Computed values

HSEsol gives ScCuS2 (11-20) (P3m1, trigonal) (7.4 Å thin film) a calculated energy gap of 2.45 eV. As measured, bulk ScCuS2 (P3m1) has a band gap of 2.05 eV (powder, diffuse reflection spectroscopy).
DFT (PBEsol) predicts that Re-site Hf in TaRe2 (I4/mmm, tetragonal) (1 in every 18 substituted) (remark: doubtful: the k-mesh, or the interpolation on it, may be too coarse) has an average DOS within approximately ±0.4 eV of the Fermi level of 0.621 states/eV per atom.